Simulation summary

[MS2] ZrPdSn (space group F-43m): atomic volume = 21 A^3/atom [observed: volume 21.05 Å³/atom (diffraction)]